Calculated properties

Formula & Space group & System & Method & Remark & Result & lab value \\
\hline
SrMgSnSe4 & Fdd2 & - & DFT-PBEsol & - & a-axis lattice constant 21.585 Å; unit-cell edge length b 21.843 Å; unit-cell parameter c 13.335 Å & a = 21.76, b = 21.858, c = 13.406 Å (293 K, diffraction, on the paper's own axes) \\
triclinic CuWO4 & - & - & r²SCAN+D4 & - & V/N 11.0 Å3/atom & volume 11.02 Å³/atom (diffraction) \\
Mo3Sb7 & Im-3m & - & BEEF-vdW & - & sound velocity, longitudinal 4.53 km s⁻¹; vT 2.51 km s⁻¹; Debye temperature θD 293 K & Debye temperature 283 K (polycrystal, calorimetric, relaxation calorimetry) \\
defect chalcopyrite HgIn2Te4 & - & lattice parameters and atomic positions from r2SCAN+rVV10 & r²SCAN+rVV10 with independent particles and HSE06's gap, where absorption reaches 1 per μm & - & theoretical Eg (optical) 1.36 eV & band gap 0.86 eV (defect chalcopyrite (uncertain), 298 K) \\
LiZnN & F-43m & on the r2SCAN structure & DFT-HSE06 & - & theoretical E_gap 1.89 eV & band gap 1.91 eV (at an unstated temperature) \\
calciotantite (CaTa4O11) & - & structure from r2SCAN relaxation & LC-ωPBE & - & theoretical E_gap 10.62 eV & band gap 4.5 eV (optical transmission) \\
tetragonal Mn2B & I4/mcm & - & DFT-PBEsol & - & spin magnetic moment of Mn 0.55 μB; spin magnetic moment of B 0.00 μB & - \\
VOCl & Pmmn & - & vdW-DF2 & - & formation energy from the elements -2.13 eV atom⁻¹ & formation enthalpy -607 kJ/mol (298.15 K) \\
Rb2CuCl4 & Cmce & - & optB88-vdW & - & G_iso 8.28 GPa; tensile modulus (isotropic) 21.8 GPa; effective isotropic Poisson ratio 0.314; stiffness matrix element C11 47.0 GPa; stiffness matrix element C12 13.4 GPa; stiffness matrix element C13 13.4 GPa & - \\
tetragonal BiOBr & - & - & DFT-HSE06 & - & formation energy from the elements -1.11 eV atom⁻¹ & formation enthalpy -297 kJ/mol, or -1.03 eV/atom \\
Tl4Ta2S11 & P-1 & - & MS2 & - & V/N 26.4 Å3/atom & volume 25.74 Å³/atom (diffraction) \\
LuCo3B2 & P6/mmm & - & DFT (LDA) & - & sound velocity, longitudinal 6.59 km s⁻¹; vT 3.77 km s⁻¹; Debye temperature θD 579 K & Debye temperature 476 K (calorimetric, specific heat) \\
eulytite-type Bi4Ge3O12 & - & - & rev-vdW-DF2 & - & V/N 15.5 Å3/atom & volume 15.34 Å³/atom (diffraction) \\
Ag4V2O7 & Pbca & - & B3LYP & it relaxed far from the starting structure & theoretical E_gap 3.43 eV & - \\
hexagonal Laves phase YOs2 & - & - & vdW-DF-cx & - & formation energy from the elements -0.30 eV atom⁻¹ & formation enthalpy -74.4 kJ/mol (powder, direct synthesis calorimetry at 1473 K) \\
sinoite (Si2ON2) & - & - & vdW-DF2 & - & theoretical E_gap 4.69 eV & - \\
Ti3GeC2 & P63/mmc & - & vdW-DF-cx & the same as without the splitting, since it is a metal in vdW-DF-cx & maximum Gamma-point phonon wavenumber with the LO-TO correction 676 cm-1 & - \\
GaNb4S8 & F-43m & - & DFT-HSE06 & - & formation energy from the elements -1.16 eV atom⁻¹ & - \\
B1 YbAs & - & structure from r2SCAN relaxation & HISS & - & theoretical E_gap 0.00 eV & band gap 0 eV (a metal, no gap) \\
Heusler Ni2NbGa & Fm-3m & - & DFT-r2SCAN & - & a-axis lattice constant 5.939 Å & a = 5.958 Å (Cu2MnAl type) \\
chalcopyrite ZnSnAs2 & - & - & r²SCAN+D3 & - & formation energy from the elements -0.25 eV atom⁻¹ & formation enthalpy -58.6 kJ/mol \\
B3 AlAs & - & - & HSEsol & - & zone-centre transverse optical phonon frequency 365 cm-1 & zone-centre TO phonon 361 cm⁻¹ \\
LaTe3 & Cmcm & - & r²SCAN+rVV10 & - & a-axis lattice constant 4.432 Å; unit-cell edge length b 26.629 Å; unit-cell parameter c 4.384 Å & a = 4.405, c = 4.42 Å (on the paper's own axes) \\
alpha-LiIO3 & - & - & r²SCAN+rVV10 & - & V/N 12.9 Å3/atom & volume 13.44 Å³/atom (diffraction) \\
Ag2WO4 & Pnn2 & structure from r2SCAN relaxation & HISS & - & theoretical E_gap 3.60 eV & optical gap 3.22 eV (at an unstated temperature, on a commercial sample) \\
Ca4GdO(BO3)3 & Cm & - & vdW-DF-cx & - & V/N 12.4 Å3/atom & volume 12.49 Å³/atom (diffraction) \\
K3B6O10Br & R3m & - & DFT-PBE & - & theoretical E_gap 5.22 eV & - \\
LiMgPO4 & Pnma & - & B3LYP & - & low-frequency dielectric constant 8.2 & static permittivity 6.4 (ceramic, microwave, sintered at 950 C for 2 h) \\
Ti2InC MAX phase & - & - & DFT-HSE06 & - & B0 144 GPa & bulk modulus 148 GPa (211 MAX phase, hexagonal, powder, 300 K, high-pressure synchrotron XRD in DAC) \\
Li2MoO3(TeO3) & P21/c & - & rVV10 & - & formation energy from the elements -1.97 eV atom⁻¹ & - \\
Ba2GdNbO6 & I4/m & - & DFT-r2SCAN & - & cohesive energy per atom 6.50 eV atom⁻¹ & - \\
Ba2V4Te3O18 & C2/c & - & vdW-DF2 & - & formation energy from the elements -2.35 eV atom⁻¹ & - \\